compound; space group; system; measured; method; remark; result
TiCu2S3(100) surface; C2/m; top layer Cu, then S, from the bulk band edges; -; DFT-r2SCAN; -; E_vac − E_VBM 4.85 eV
CoZr2H5(100) surface; P4/ncc; top layer H, then Zr; -; DFT-r2SCAN; -; Δz of surface H (positive away from the slab center) -0.06 Å
ICl3 (iodine trichloride); P21/c; -; ICl3 (P-1): volume = 29.24 Å³/atom (123 K, diffraction); r2SCAN+rVV10; -; volume per atom 30.1 Å³ per atom
Ga3Fe2(11-20) surface; P-3m1; top layer Ga3Fe2, then Ga3Fe2; -; DFT-r2SCAN; -; surface energy σ 1.35 J/m^2
cubic perovskite CsCdF3; Pm-3m; (210) surface, ending in F (out of CsF) over CdF (out of CdF2) and CsF, from the bulk band edges; -; DFT-r2SCAN; -; E_vac − E_VBM 7.82 eV
VAlLa3S7(10-10) surface; P63; top layer S, then S and La, from the bulk band edges; -; DFT-HSE06; -; E_vac − E_VBM 5.51 eV
ordered Cd0.75Zn0.25Te; I-42m; tellurium interstitial; -; r2SCAN+rVV10 with HSE06 band edges; -; "(+/0) charge transition level above the VBM 0.32 eV; (+/0) charge transition level below the CBM 1.39 eV"
Ga2CuAgSe4; I-4; copper-site magnesium, optimal growth conditions for forming the defect; -; r2SCAN with HSE06 band edges; -; defect formation energy E^f for a mid-gap Fermi level 0.14 eV
Chevrel-phase Mo6SmS8(01-12) surface; -; top layer half a plane of S, then Mo; -; DFT-r2SCAN; -; Δz of surface S (positive away from the slab center) 0.07 Å
InGaZnO4; P2/m; N on O's site next to a vacancy of Ga, an ordered alloy; -; DFT-HSE06; "the host may rearrange around N_O–v_Ga(+4); N_O–v_Ga(+4) may not be converged; the host may rearrange around N_O–v_Ga(+2)"; "(4+/2+) charge transition level above the VBM 1.12 eV; (4+/2+) charge transition level below the CBM 1.86 eV"
orthorhombic dicalcium germanide; -; calcium-site vanadium, Wyck. 4c, x/a = 0.15, y/b = 0.25, z/c = 0.58; -; r2SCAN with HSE06 band edges; -; "(+/0) charge transition level above the VBM 0.16 eV; (+/0) charge transition level below the CBM 0.58 eV; (0/−) charge transition level above the VBM 0.59 eV; (0/−) charge transition level below the CBM 0.15 eV"
brannerite-type cadmium metavanadate; C2/m; oxygen-site vacancy, atomic position 4i: 0.33, 0, 0.87; -; DFT-HSE06; further charges may be stable; "(2+/+) charge transition level above the VBM 1.89 eV; (2+/+) charge transition level below the CBM 1.80 eV"